- orthorhombic CdHgZnTe3 (Imm2, orthorhombic): DFT (r2SCAN) cell volume per atom 33.0 Å3/atom
- orthorhombic Ta3Cr2NbC6 (Pmm2, orthorhombic): DFT-PBEsol cell volume per atom 10.3 Å3/atom
- tetragonal HfSnSe4 (I4_1/a, tetragonal): PET-OMat-S (machine-learned potential) cell volume per atom 25.0 Å3/atom
- scheelite-type barium tungsten oxide: DFT (r2SCAN) cell volume per atom 16.8 Å3/atom
- orthorhombic In5AlAs6 (Pmm2, orthorhombic): DFT-PBEsol cell volume per atom 27.3 Å3/atom
- rhombohedral cadmium dichloride (R-3m, rhombohedral): PBEsol+D3(BJ) cell volume per atom 23.5 Å3/atom; vs expt.: volume = 24.94 Å³/atom (diffraction)
- cubic CsBa (Pm-3m, cubic): PET-OMat-S (machine-learned potential) cell volume per atom 84.1 Å3/atom
- MgCd2Zn3O6 (Cm): SevenNet-l3i5 (machine-learned potential) cell volume per atom 13.8 Å3/atom
- rhombohedral BiAsSe2Te (R3m, rhombohedral): PBE+D3(BJ) cell volume per atom 26.6 Å3/atom
- tetragonal Ga4AlP2As3 (I-4m2, tetragonal): PET-OMat-S (machine-learned potential) cell volume per atom 22.5 Å3/atom
- tetragonal PdPb2 (I4/mcm, tetragonal): DFT-PBEsol cell volume per atom 22.9 Å3/atom; vs expt.: volume = 22.95 Å³/atom (diffraction)
- tetragonal Hg2MgS2Se (I-4m2, tetragonal): PET-MAD-S 1.6 (machine-learned potential) cell volume per atom 26.1 Å3/atom
- monoclinic Ga3AlAs2PSb (Pm, monoclinic): DFT-PBEsol cell volume per atom 23.4 Å3/atom
- GeSi5 (C2/m): PET-OMat-S (machine-learned potential) cell volume per atom 20.9 Å3/atom
- cubic aluminium arsenide: MS2 cell volume per atom 23.0 Å3/atom; vs expt.: volume = 22.67 Å³/atom (diffraction)
- hexagonal LiFeN (P6_3mc, hexagonal): PET-OMat-S (machine-learned potential) cell volume per atom 10.7 Å3/atom
- Zr4PtPd3Ge4 (Pm): DFT-PBE cell volume per atom 17.4 Å3/atom
- chalcopyrite silver aluminum ditelluride: DFT (r2SCAN) cell volume per atom 30.6 Å3/atom; vs expt.: volume = 29.31 Å³/atom (diffraction)
- monoclinic Ta2W2Mo (Cm, monoclinic): PET-OMat-S (machine-learned potential) cell volume per atom 16.8 Å3/atom
- rhombohedral lead(II) titanate (R3m, rhombohedral): PET-OMat-S+D3(BJ) (machine-learned potential) cell volume per atom 12.6 Å3/atom; vs expt.: PbTiO3 (P4mm): volume = 12.67 Å³/atom (158 K, diffraction)
- orthorhombic MnFe3 (Cmmm, orthorhombic): PET-OMat-S (machine-learned potential) cell volume per atom 11.3 Å3/atom
- tetragonal Ni2CuZn3 (P4/mmm, tetragonal): MACE-MPA-0 (machine-learned potential) cell volume per atom 12.4 Å3/atom
- beta-cristobalite silicon(IV) oxide (I-42d, tetragonal): DFT-PBEsol cell volume per atom 15.2 Å3/atom; vs expt.: SiO2 (P3221): volume = 13.03 Å³/atom (diffraction)
- monoclinic TaNbP2 (Pc, monoclinic): DFT (r2SCAN) cell volume per atom 15.8 Å3/atom
- Ti2CN (Pmmn): SevenNet-0 (machine-learned potential) cell volume per atom 9.9 Å3/atom
- orthorhombic HfPtGe2 (Pmn2_1, orthorhombic): DFT-PBEsol cell volume per atom 17.5 Å3/atom
- Au2O3 (Fdd2): DFT (r2SCAN) cell volume per atom 13.3 Å3/atom; vs expt.: volume = 12.95 Å³/atom (diffraction)
- monoclinic yttrium digermanate (C2/m, monoclinic): DFT-PBEsol cell volume per atom 14.0 Å3/atom; vs expt.: Y2Ge2O7 (P43212): volume = 13.01 Å³/atom (295 K, diffraction)
- cubic elemental selenium (Pm-3m, cubic): rev-vdW-DF2 cell volume per atom 22.8 Å3/atom; vs expt.: Se (P21/c): volume = 29.81 Å³/atom (299 K, diffraction)
- monoclinic magnesium metasilicate (C2/m, monoclinic): rigid-ion Morse (force field) cell volume per atom 9.5 Å3/atom; vs expt.: MgSiO3 (Pbca): volume = 10.41 Å³/atom (diffraction)
- Ba2CoNiO5 (P4/mmm): SevenNet-0 (machine-learned potential) cell volume per atom 14.2 Å3/atom
- Ge3C2 (Cm): GFN1-xTB (tight binding) (remark: doubtful: it relaxed to a cell whose proportions differ from the given one's by over 8%) cell volume per atom 14.6 Å3/atom